Calculated properties

Ta5Nb2Co6 [R-3m], (10-11) surface, 12.6 Å film by PBEsol -> WF 4.3 eV
ScPtGa [Pnma], (010) surface, 8.7 Å film by r²SCAN -> mean nearest-neighbour distance 2.585 Å, slab thickness between the outermost nuclei 6.867 Å, smallest interatomic separation 2.523 Å
BiMnSe2I [C2/m, #12], Pb_{Bi}, on 1 of 6 sublattice sites by optB88-vdW+U (remark: not the ground state) -> total spin moment m_s of the cell 29 μB, highest spin moment of any atom 4.534 μB
In3P2As (10-10) [P63mc, #186], 7.3 Å slab by mBEEF (remark: doubtful: it includes the strain energy of another functional's geometry) -> surface energy per unit area 0.5 J/m²
Ni2YSiP (100) [I4mm, #107], 5.8 Å slab by MS-B86bl (remark: doubtful: it includes the strain energy of another functional's geometry) -> surface energy per unit area 1.7 J/m²
Sn2Ge3S2Se3 [Cm], Li substituting for Ge (site 1 of 3), 1 in 9 by HSE06 (remark: doubtful: it includes the strain energy of another functional's geometry) -> substitution energy E_sub -2.2 eV
Ruddlesden-Popper Al2Gd2SrO7, V_{Al}^{0}, supercell of 48 atoms by PBEsol -> total spin moment m_s of the cell 53 μB, highest spin moment of any atom 6.832 μB
Zn5Pt6Zr [C2/m, #12], V_{Pt}^{0} (next to 4 Pt, 7 Zn and 1 Zr), 36-atom cell, chemical potentials of the pure elements by r²SCAN -> formation energy E_f 1.8 eV
Ir4SbAs3S4 [R3, #146] by HSE06 -> computed energy gap 2.3 eV
Pb3MgS3Se (010) [Cm, #8], 6.1 Å slab by r²SCAN -> computed lowest direct bandgap 0.863 eV
ZrHg3Se2Br6 [P21/c, #14] by HSE06 -> length of lattice vector a 7.228 Å, lattice parameter b 7.796 Å, unit-cell parameter c 13.73 Å, crystal density 5.710 g/cm³, mean nearest-neighbour distance 2.583 Å, β (conventional cell) 90.24 deg; vs expt.: a = 7.02, c = 13.51 Å (diffraction, on the paper's own axes); ZrHg3Se2Br6 (phase not stated): density = 6.16 g/cm³ (calculated from lattice parameters, X-ray density)
Zr2Ti2VN5 [R-3m], neutral Ti vacancy, 40-atom cell by r²SCAN -> average outward displacement of the defect's nearest neighbors 0.075 Å, maximum displacement of a host atom from its unrelaxed position 0.219 Å